Simulation summary

* CoFe2Ni (R3m, No. 160): LDA (VWN) net magnetization 1.79 Bohr magnetons per atom
* AuBr3Na (C2/m, No. 12), sheared by +3.38% between the [001] and [010] axes: PW91 computed energy gap 0.34 eV
* Cd3ZnSe2Te2 (P3m1), -4.5% uniaxial strain along [0001]: SevenNet-0 (machine-learned potential) (remark: without LO-TO splitting) highest Γ-point phonon frequency 202 1/cm
* CuMnO2 (P-1, No. 2), P = 3 GPa: r2SCANh largest single-site spin moment (m_max) 3.743 Bohr magnetons; vs expt.: CuMnO2 (triclinic low-temperature crednerite (C-1 setting), P-1) at ambient pressure: ordered moment = 3.03 μB (for Mn, 4 K, neutron powder diffraction)
* TaAsO5 (Pnma), +2.4% shear strain between [100] and [001]: HSE06@PBE computed smallest valence-to-conduction band gap at the same k-point 4.911 eV
* PbS, isolated sheet: r²SCAN computed energy gap 2.09 eV
* CsPt3RbS4 (Cmcm, No. 63): GGA-PBEsol electron effective mass 1.00 mₑ
* PbS5Zn4 (I-4m2, No. 119): GGA-PBE computed smallest valence-to-conduction band gap at the same k-point 1.769 eV
* PtSSe (C2/m, No. 12): PBE+D3(BJ) length of lattice vector a 11.39 Å, cell length b 3.675 Å, cell parameter along the c axis 6.365 Å, ρ 9.158 g cm⁻³, average nearest-neighbor distance 2.438 Å, interaxial angle β in the conventional cell 123.6 deg
* LiZrPt2 (Fm-3m), at 6 GPa: PW91 electronic DOS in a window of about ±0.2 eV centered on the Fermi energy 0.471 states/eV per atom, average band velocity magnitude at EF 7.510 10⁵ m/s
* PbTe3Zr (R3m, No. 160): rev-vdW-DF2 length of lattice vector a 4.096 Å, cell parameter along the c axis 33.29 Å, ρ 7.017 g cm⁻³, average nearest-neighbor distance 2.949 Å
* Se8VWZr2, isolated sheet, both in-plane lattice constants changed by +2.4%: GGA-PBEsol (remark: not the ground state) electron work function 5.19 eV
* RuIrNiAl (R3m): SevenNet-l3i5 (machine-learned potential) frequency of the lowest Γ-point optical mode (negative values denote imaginary frequencies) 76.13 1/cm
* ZnSiN2 (R3m), at 10 GPa: HSE computed energy gap 2.19 eV
* HfO9Sr3Ti2 (P4/mmm, No. 123), under biaxial strain of -1% in the (100) plane: GGA-PBEsol computed energy gap 1.80 eV
* RuCu (Pm-3m): GGA-PBE (remark: doubtful: it includes the strain energy of another functional's geometry) relative energy E_rel (reference: Cmmm structure) 57.15 meV per atom
* CCrNTi (R3m, No. 160), under biaxial strain of +1% in the (0001) plane: GGA-PBEsol (remark: not the ground state) net magnetization 0.43 Bohr magnetons per atom
* CuF4Sb (R-3m, No. 166): SevenNet-0 (machine-learned potential) (remark: without LO-TO splitting) highest Γ-point phonon frequency 373 1/cm
* VSiC2 (P3m1), on the lattice of NbSiC2: GGA-PBE electronic DOS in a window of about ±0.4 eV centered on the Fermi energy 0.543 states/eV per atom, spin polarisation near the Fermi level 23.15 %, largest single-site spin moment (m_max) 0.719 Bohr magnetons
* AsGePZn (P3m1, No. 156): MACE-MPA-0 (machine-learned potential) elastic constant C44 21.77 GPa
* TaC (P63/mmc): r²SCAN electronic DOS in a window of about ±0.2 eV centered on the Fermi energy 0.414 states/eV per atom, Voigt–Reuss–Hill shear modulus 61.63 GPa, VRH-averaged elastic modulus E 171.8 GPa, energy relative to the rock-salt phase 151.4 meV per atom; vs expt.: TaC (B1, Fm-3m): shear modulus = 220 GPa (300 K); TaC (Fm-3m): Young's modulus = 560 GPa
* As5Ga8P3 (P2, No. 3), under uniaxial strain of -1.5% in the [100] direction: GGA-PBEsol directional harmonic mean hole mass ⟨1/mh*⟩⁻¹ 0.133 mₑ, strain energy 2.016 meV per atom, σ (uniaxial, tension positive) -1.900 GPa
* Ga2S3Sb2SeTe2, isolated sheet: GGA-PBEsol directional harmonic mean hole mass ⟨1/mh*⟩⁻¹ 0.243 mₑ
* CdS5Zn4 (R3m, No. 160): GGA-PBEsol directional harmonic mean hole mass ⟨1/mh*⟩⁻¹ 0.507 mₑ, Voigt–Reuss–Hill shear modulus 27.71 GPa, VRH-averaged elastic modulus E 75.20 GPa, elastic constant C11 122.6 GPa, elastic constant C12 70.42 GPa